Computed values

SevenNet-l3i5 (machine-learned potential) predicts that cuprite-type Ag2O (space group Pn-3m) (remark: without LO-TO splitting) has a highest phonon wavenumber at q = 0 (without LO–TO splitting) of 474 cm-1. When it is measured, the highest zone-centre phonon is 540 cm⁻¹ (powder, 300 K, far-infrared absorption).